{"compound": "4H-barium manganite (10-10) surface", "method": "r²SCAN", "surface energy [J/m^2]": 0.96}
{"compound": "Lu4ZrN4", "space_group": "No. 12", "method": "r²SCAN", "total magnetic moment per atom [μB per atom]": 0.00}
{"compound": "La3CNCl2", "space_group": "No. 160", "method": "HSE06", "calculated VBM–CBM gap [eV]": 0.84}
{"compound": "BiZr2O2", "space_group": "I4/mmm", "method": "r²SCAN", "volumetric mass density [g/cm^3]": 8.63, "ΔE vs. competing phases [meV/atom]": 67, "atomisation energy per atom [eV/atom]": 6.24, "electronic density of states at the Fermi level N(EF) [per eV per atom]": 0.30}
{"compound": "Cu3Ge2Nb2O12 (112) surface", "space_group": "No. 12", "method": "r2SCAN+U", "remark": "perhaps lowered by a distortion", "surface energy [J/m^2]": 1.33}
{"compound": "CdRh2S4", "space_group": "No. 227", "method": "r2SCAN+rVV10", "calculated VBM–CBM gap [eV]": 1.06}
{"compound": "BaAgAl4Si2 (0001) surface", "space_group": "No. 166", "method": "r²SCAN", "work function [eV]": 1.68}
{"compound": "Mg3HgAl4Se10", "space_group": "No. 5", "method": "HSE06", "calculated VBM–CBM gap [eV]": 2.80}
{"compound": "tin(IV) sulfide", "space_group": "No. 122", "method": "HSE06", "calculated Eg^dir [eV]": 2.79, "calculated fundamental gap including spin–orbit effects [eV]": 2.78, "experiment": "SnS2 (2H polytype, hexagonal layered, P-3m1): band gap 2.48 eV (single crystal, 0 K, FTIR optical absorption); SnS2 (P-3m1): smallest direct gap 2.88 eV (optical measurement)"}
{"compound": "C11b TaNi2 (110) surface", "system": "non-spin-polarized", "method": "GGA-PBEsol", "work function [eV]": 4.85}
{"compound": "Co2Ni5Ga4Sb4", "space_group": "R-3m", "method": "r2SCAN+rVV10", "ΔE vs. competing phases [meV/atom]": 42, "electronic density of states at the Fermi level N(EF) [per eV per atom]": 0.40}
{"compound": "Ni2Pd4Pt3", "space_group": "No. 107", "method": "r²SCAN", "incompressibility [GPa]": 214}
{"compound": "MgMo2O7", "space_group": "Pa-3", "method": "r²SCAN", "G [GPa]": 22, "elastic modulus [GPa]": 53}
{"compound": "Li2Mg3Mo5N10", "space_group": "R3m", "system": "(0001) surface", "method": "the study of adsorption in HSE06+D4 (starting from r2SCAN's structures)", "remark": "on one of two sides that nearly tie", "energy of adsorption of hydrogen from D4-corrected HSE06 [eV]": -1.79, "energy of adsorption of chlorine from D4-corrected HSE06 [eV]": -0.14, "E_ads(H) − E_ads(Cl) (HSE06+D4) [eV]": -1.65}
{"compound": "t-aluminum trifluoride (101) surface", "method": "r²SCAN", "ionization potential (IP) [eV]": 9.41}
{"compound": "W2TeSe3", "space_group": "P63/mmc", "method": "G0W0 with spin-orbit coupling", "calculated VBM–CBM gap [eV]": 1.26}
{"compound": "CaNdSc4O8", "space_group": "No. 14", "method": "r²SCAN", "remark": "4f moments left out", "total magnetic moment per atom [μB per atom]": 0.00}
{"compound": "PbMg16Hf15N32", "space_group": "P-4m2", "method": "r²SCAN", "incompressibility [GPa]": 200}
{"compound": "LaInN2", "space_group": "Pnma", "method": "HSE06", "atomic volume [Å^3/atom]": 15.3}
{"compound": "ScCoGa", "space_group": "Pnma", "system": "(101) surface", "method": "r²SCAN", "surface energy [J/m^2]": 1.37}
{"compound": "zinc-blende germanium carbide (100) surface", "method": "r²SCAN", "remark": "may be polar", "surface energy [J/m^2]": 2.23}
{"compound": "strontium selenite", "space_group": "No. 62", "method": "r2SCAN+rVV10", "G [GPa]": 33, "elastic modulus [GPa]": 83}
{"compound": "Fe3Ni6H8", "space_group": "C2/m", "method": "r²SCAN", "site magnetic moment (max.) [Bohr magnetons]": 2.95, "saturation magnetization [T]": 0.00, "modulus of the electron spin polarization P(EF) [%]": 0.00, "energy advantage of parallel spin alignment over the best alternative arrangement [meV per magnetic atom]": -4}
{"compound": "Pt2PbSb", "space_group": "No. 59", "method": "GGA-PBEsol", "atomic volume [Å^3/atom]": 21.2}